{"compound": "TaNbP2", "space_group": "Imm2", "method": "revPBE", "formation enthalpy [eV/atom]": -0.97}
{"compound": "tetragonal Sr2HfSnO6", "space_group": "P4/mmm, #123", "method": "MACE-MPA-0+D3(BJ) (machine-learned potential)", "formation enthalpy [eV/atom]": -3.05}
{"compound": "monoclinic SiGe5P8", "space_group": "Pm, #6", "method": "DFT-LDA", "formation enthalpy [eV/atom]": 0.25}
{"compound": "tetragonal Li4AgBr5", "space_group": "I4/mmm, #139", "method": "vdW-DF-cx", "formation enthalpy [eV/atom]": -1.69}
{"compound": "monoclinic Mo2S3Se", "space_group": "P21/m, #11", "method": "PBE+D3(BJ)", "formation enthalpy [eV/atom]": -0.93}
{"compound": "monoclinic TeCrO6", "space_group": "Pm, #6", "method": "PBE+D3(BJ)", "formation enthalpy [eV/atom]": -1.08}
{"compound": "ScNbSi4", "space_group": "F222", "method": "r2SCAN meta-GGA", "remark": "doubtful: it includes the strain energy of another functional's geometry", "formation enthalpy [eV/atom]": -0.42}
{"compound": "monoclinic MoMn3O8", "space_group": "P2/m, #10", "method": "GGA-PBE", "formation enthalpy [eV/atom]": -1.77}
{"compound": "SnSSe", "system": "isolated sheet", "method": "GGA-PBEsol", "remark": "doubtful: it includes the strain energy of another functional's geometry", "formation enthalpy [eV/atom]": -0.38}
{"compound": "Sn6C5Ge", "space_group": "P3m1", "method": "PET-MAD-S 1.6 (machine-learned potential)", "remark": "doubtful: it includes the strain energy of another functional's geometry", "formation enthalpy [eV/atom]": 0.73}
{"compound": "cubic zirconia", "method": "GGA-PBE", "formation enthalpy [eV/atom]": -3.53, "measured": "ZrO2 (P21/c): formation enthalpy = -1101 kJ/mol (at 298.15 K)"}
{"compound": "cubic lutetium stannate", "space_group": "Fd-3m, #227", "method": "GGA-PBEsol", "formation enthalpy [eV/atom]": -2.72}
{"compound": "orthorhombic PdTiSi2", "space_group": "Pmn21, #31", "method": "GGA-PBEsol", "formation enthalpy [eV/atom]": -0.53}
{"compound": "rhombohedral FeCo3Ni", "space_group": "R3m, #160", "method": "PET-OMat-S (machine-learned potential)", "formation enthalpy [eV/atom]": 0.02}
{"compound": "trigonal PtNiGe3", "space_group": "P3m1, #156", "method": "PET-OMat-S (machine-learned potential)", "formation enthalpy [eV/atom]": -0.15}
{"compound": "cubic gallium antimonide", "space_group": "Pa-3, #205", "method": "PET-OMat-S (machine-learned potential)", "formation enthalpy [eV/atom]": -0.05, "measured": "GaSb (F-43m): formation enthalpy = -43.9 kJ/mol (298 K)"}
{"compound": "trigonal antimony triiodide", "space_group": "P-31m, #162", "method": "rev-vdW-DF2", "formation enthalpy [eV/atom]": -0.67, "measured": "SbI3 (BiI3 type, R-3): formation enthalpy = -23 kcal/mol (298 K)"}
{"compound": "rhombohedral Nb2Zr3N5", "space_group": "R-3m, #166", "method": "r²SCAN+rVV10+SOC", "remark": "doubtful: it includes the strain energy of another functional's geometry", "formation enthalpy [eV/atom]": -1.69}
{"compound": "In3P2As", "space_group": "P3m1", "method": "DFT-LDA", "formation enthalpy [eV/atom]": -0.22}
{"compound": "Mo2SSe2Te", "space_group": "P3m1", "method": "DFT-LDA", "formation enthalpy [eV/atom]": -0.66}
{"compound": "monoclinic TaMoN2", "space_group": "C2/m, #12", "method": "PET-MAD-S 1.6 (machine-learned potential)", "formation enthalpy [eV/atom]": -0.82}
{"compound": "rhombohedral NaLiTaNbO6", "space_group": "R3, #146", "method": "GGA-PBE", "remark": "doubtful: it includes the strain energy of another functional's geometry", "formation enthalpy [eV/atom]": -2.62}
{"compound": "hexagonal LiNbF3", "space_group": "P63/mmc, #194", "method": "AM05", "remark": "doubtful: it includes the strain energy of another functional's geometry", "formation enthalpy [eV/atom]": -1.98}
{"compound": "orthorhombic Na2ZnS2", "space_group": "Ibam, #72", "method": "MACE-MPA-0 (machine-learned potential)", "formation enthalpy [eV/atom]": -0.99}
{"compound": "LuTaO4", "space_group": "I-4m2", "method": "MACE-MPA-0 (machine-learned potential)", "formation enthalpy [eV/atom]": -3.44}
{"compound": "orthorhombic WTi3Si4", "space_group": "Pmm2, #25", "method": "GGA-PBEsol", "formation enthalpy [eV/atom]": -0.47}
{"compound": "trigonal B2NSb", "space_group": "P3m1, #156", "method": "GGA-PBE", "formation enthalpy [eV/atom]": 0.80}
{"compound": "Cs2TiWI6", "space_group": "P-3m1", "method": "r2SCAN meta-GGA", "remark": "doubtful: it includes the strain energy of another functional's geometry", "formation enthalpy [eV/atom]": -0.93}
{"compound": "monoclinic AlGa7PAs7", "space_group": "Cm, #8", "method": "GGA-PBE", "formation enthalpy [eV/atom]": -0.36}
{"compound": "trigonal Sn5C3Ge2", "space_group": "P3m1, #156", "method": "GGA-PBEsol", "formation enthalpy [eV/atom]": 0.64}
{"compound": "tetragonal CeCrAsS", "space_group": "P4/nmm, #129", "method": "PET-OMat-S (machine-learned potential)", "formation enthalpy [eV/atom]": -0.94}
{"compound": "tetragonal SiGa", "space_group": "I-4m2, #119", "method": "LAK", "formation enthalpy [eV/atom]": 0.50}